{"formula": "trigonal zinc silicon nitride", "sg": "P3m1", "xc": "PET-OMat-S (machine-learned potential)", "remark": "without LO-TO splitting", "highest optical phonon frequency at Γ [cm-1]": 979}
{"formula": "trigonal CdZnSSe", "sg": "P3m1", "xc": "Stillinger-Weber (force field)", "remark": "without LO-TO splitting", "highest optical phonon frequency at Γ [cm-1]": 424}
{"formula": "rhombohedral LiBrF₆", "sg": "R3̄", "xc": "SevenNet-l3i5 (machine-learned potential)", "remark": "doubtful: it relaxed to a cell whose proportions differ from the given one's by over 8%; without LO-TO splitting", "highest optical phonon frequency at Γ [cm-1]": 594}
{"formula": "cubic SnSi₃Ge₄", "sg": "P4̄3m", "case": "+1% biaxial strain parallel to (001)", "xc": "DFT-PBEsol", "remark": "without LO-TO splitting", "highest optical phonon frequency at Γ [cm-1]": 380}
{"formula": "trigonal In-Au-Cu-Sn compound InAuCuSn", "sg": "P3m1", "xc": "MACE-MPA-0 (machine-learned potential)", "remark": "without LO-TO splitting", "highest optical phonon frequency at Γ [cm-1]": 183}
{"formula": "trigonal indium scandium nitride InScN₂", "sg": "P3m1", "xc": "DFT-PBEsol", "remark": "without LO-TO splitting", "highest optical phonon frequency at Γ [cm-1]": 561}
{"formula": "tetragonal In₂PSb", "sg": "P4̄m2", "xc": "MACE-MPA-0+D3(BJ) (machine-learned potential)", "remark": "without LO-TO splitting", "highest optical phonon frequency at Γ [cm-1]": 288}
{"formula": "C11b Hf₂Cu", "xc": "DFT (r2SCAN)", "remark": "without LO-TO splitting", "highest optical phonon frequency at Γ [cm-1]": 163}
{"formula": "orthorhombic silver metagermanate", "sg": "Pmmn", "xc": "DFT (r2SCAN)", "remark": "without LO-TO splitting", "highest optical phonon frequency at Γ [cm-1]": 849}
{"formula": "SnPtS2Se2", "sg": "P2/m", "xc": "MACE-MPA-0+D3(BJ) (machine-learned potential)", "remark": "without LO-TO splitting", "highest optical phonon frequency at Γ [cm-1]": 300}
{"formula": "zinc-blende InAs", "sg": "F-43m", "case": "+1% uniaxial strain along [111]", "experimental value": "unstrained InAs (F-43m): highest zone-centre phonon = 215 cm⁻¹ (polycrystal, far-infrared reflectivity)", "xc": "DFT-PBE", "remark": "without LO-TO splitting", "highest optical phonon frequency at Γ [cm-1]": 200}
{"formula": "cubic perovskite caesium lead bromide", "case": "uniaxial strain ∥ [111]: -2.4%, transverse dimensions constant", "xc": "PBE+D3(BJ)", "remark": "without LO-TO splitting", "highest optical phonon frequency at Γ [cm-1]": 105}
{"formula": "orthorhombic Ta-Mo compound TaMo", "sg": "Cmmm", "xc": "MACE-MPA-0 (machine-learned potential)", "remark": "without LO-TO splitting", "highest optical phonon frequency at Γ [cm-1]": 208}
{"formula": "rock-salt lanthanum monotelluride", "xc": "DFT (LDA)", "remark": "without LO-TO splitting", "highest optical phonon frequency at Γ [cm-1]": 158}
{"formula": "InS", "sg": "R3m", "experimental value": "InS (Pnnm): highest zone-centre phonon = 317.6 cm⁻¹ (single crystal, 300 K, Raman scattering)", "xc": "PBE+D3(BJ)", "remark": "without LO-TO splitting", "highest optical phonon frequency at Γ [cm-1]": 289}
{"formula": "orthorhombic scandium niobium silicide ScNbSi₂", "sg": "Pmn2₁", "case": "-2.4% biaxial strain parallel to (010)", "xc": "DFT-PBEsol", "remark": "without LO-TO splitting", "highest optical phonon frequency at Γ [cm-1]": 452}
{"formula": "trigonal Ga₄Se₃S", "sg": "P3m1", "case": "-1.2% biaxial strain parallel to (0001)", "experimental value": "unstrained Ga4Se3S (alloy, P-6m2): highest zone-centre phonon = 324.9 cm⁻¹ (300 K, Raman scattering)", "xc": "PBE+D3(BJ)", "remark": "without LO-TO splitting", "highest optical phonon frequency at Γ [cm-1]": 331}
{"formula": "indium monophosphide", "case": "uniaxial strain ∥ [110]: -0.5%", "experimental value": "unstrained InP (zinc blende (B3), F-43m): highest zone-centre phonon = 306.9 cm⁻¹ (confocal micro-Raman)", "xc": "DFT-PBE", "remark": "without LO-TO splitting", "highest optical phonon frequency at Γ [cm-1]": 292}
{"formula": "rhombohedral metallic silver", "sg": "R3̄m", "xc": "EAM (force field)", "remark": "without LO-TO splitting", "highest optical phonon frequency at Γ [cm-1]": 150}
{"formula": "Sn3C2Ge", "sg": "I-4m2", "xc": "DFT (LDA)", "remark": "without LO-TO splitting", "highest optical phonon frequency at Γ [cm-1]": 565}
{"formula": "hexagonal In₂SeS", "sg": "P6̄m2", "xc": "PBE+D3(BJ)", "remark": "without LO-TO splitting", "highest optical phonon frequency at Γ [cm-1]": 275}
{"formula": "carbon", "case": "isolated sheet, uniaxially strained in-plane by +1%, normal to a shortest lattice vector", "xc": "GFN1-xTB (tight binding)", "remark": "doubtful: the k-mesh, or the interpolation on it, may be too coarse; without LO-TO splitting", "highest optical phonon frequency at Γ [cm-1]": 1506}
{"formula": "Sc2Te3", "case": "sheet", "xc": "DFT-PBE", "remark": "without LO-TO splitting", "highest optical phonon frequency at Γ [cm-1]": 242}
{"formula": "germanium(II) selenide", "case": "isolated sheet, ε_xx = +4.8%, other strain components zero, x ∥ shortest lattice vector", "xc": "DFT-PBEsol", "remark": "without LO-TO splitting", "highest optical phonon frequency at Γ [cm-1]": 247}
{"formula": "orthorhombic indium gallium phosphide In₂GaP₃", "sg": "Imm2", "case": "uniaxial strain ∥ [010]: +0.8%", "xc": "DFT-PBEsol", "remark": "without LO-TO splitting", "highest optical phonon frequency at Γ [cm-1]": 357}
{"formula": "HfWMo2N4", "sg": "P3m1", "xc": "MACE-MPA-0 (machine-learned potential)", "remark": "without LO-TO splitting", "highest optical phonon frequency at Γ [cm-1]": 565}
{"formula": "cubic Ca₃GeO", "sg": "Pm3̄m", "case": "using the Ca₃PbO cell parameters", "xc": "DFT-PBEsol", "remark": "without LO-TO splitting", "highest optical phonon frequency at Γ [cm-1]": 287}
{"formula": "monoclinic CSiO₄", "sg": "P2₁", "xc": "DFT-PBEsol", "remark": "without LO-TO splitting", "highest optical phonon frequency at Γ [cm-1]": 1221}
{"formula": "BaSr2Mn3O9", "sg": "P-3m1", "xc": "PET-OMat-S (machine-learned potential)", "remark": "not the ground state; without LO-TO splitting", "highest optical phonon frequency at Γ [cm-1]": 515}
{"formula": "CdZnCl4", "case": "sheet, +0.5% biaxial strain in its plane", "xc": "DFT-PBE", "remark": "without LO-TO splitting", "highest optical phonon frequency at Γ [cm-1]": 242}
{"formula": "L1₂-ordered Pt₃Ag", "xc": "DFT (LDA)", "remark": "without LO-TO splitting", "highest optical phonon frequency at Γ [cm-1]": 213}
{"formula": "moly disulfide", "case": "isolated sheet, +1% uniaxial strain along the shortest lattice vector", "xc": "REBO (force field)", "remark": "without LO-TO splitting", "highest optical phonon frequency at Γ [cm-1]": 502}